Formula, Symmetry, Case, Functional, Energy of formation [eV/atom], experiment
Mn3Al5, I4/mmm, -, DFT (r2SCAN), -0.28, -
AgAlSnTe4, I-4, -, DFT (r2SCAN), -0.33, -
LaScO3, Imma, -, r²SCAN+rVV10, -3.88, -
barium scandium oxide (Ba2Sc2O5), Ima2, -, DFT (r2SCAN), -3.41, -
intermetallic BaMg5Hg2, Immm, -, DFT (r2SCAN), -0.28, -
Nb5C2, C2/c, -, DFT (r2SCAN), -0.42, -
intermetallic Fe5Co24, I-43m, -, DFT (r2SCAN), -0.01, -
TaAg3, I4/mmm, no spin, DFT (r2SCAN), 0.49, -
barium lanthanum fluoride (BaLaF5), P21/m, -, r²SCAN+rVV10, -4.39, -
Co4Ga3Ge, Im-3m, -, DFT (r2SCAN), -0.12, -
TaSe5, Cmcm, -, rev-vdW-DF2, -0.39, -
Co2MnSn, Fm-3m, -, DFT-PBEsol, -0.08, "formation enthalpy = -62.41 kJ/mol, or -0.1617 eV/atom (powder, 298 K, high-temperature direct synthesis calorimetry)"
Ag2HgSnSe2S2, C2, -, r²SCAN+rVV10, -0.28, -
calcium bismuth oxide (Ca3Bi2O), Cmcm, -, r²SCAN+rVV10, -1.69, -
Ruddlesden-Popper Ba2ZrO4, I4/mmm, -, DFT (r2SCAN), -3.39, -
lutetium iron chloride (Lu2Fe2Cl), P63/mmc, -, DFT (r2SCAN), -0.62, -
NaAsTe2, C2, -, r²SCAN+rVV10, -0.42, -
titanium niobium carbide (Ti5NbC6), C2/m, -, DFT (r2SCAN), -0.95, -
nickel phosphide (NiP4), P21/c, -, DFT (r2SCAN), -0.22, -
Mg2Al2Te2Se3, P-3m1, -, DFT (r2SCAN), -1.05, -
cadmium zinc sulfide (Cd4ZnS5), R3m, -, r²SCAN+rVV10, -0.80, -
aluminum tin oxide (Al2SnO5), Cmcm, -, DFT (r2SCAN), -2.67, -
NaV3O7, C2, -, DFT (r2SCAN), -2.59, -
intermetallic La3Ag4Sn4, Immm, without spin polarization, DFT (r2SCAN), -0.65, -
indium iridium oxide (InIrO4), P2/c, -, DFT (r2SCAN), -1.17, -
Li4Ni3Ti3Nb2O16, Cm, -, r²SCAN+U, -2.60, -
Ba2ZnTeO6, Fm-3m, -, DFT (r2SCAN), -2.21, -
RbYTe2, P63/mmc, -, DFT (r2SCAN), -1.66, -
titanium iron antimonide (TiFeSb), F-43m, -, DFT (r2SCAN), -0.36, -
yttrium manganate, P63cm, -, DFT-PBEsol, -2.70, -
magnesium bismuth nitride (Mg2BiN), R-3m, -, r²SCAN+rVV10, -0.66, -
nickel gallium phosphide (Ni5GaP), P4/mmm, -, DFT (r2SCAN), -0.45, -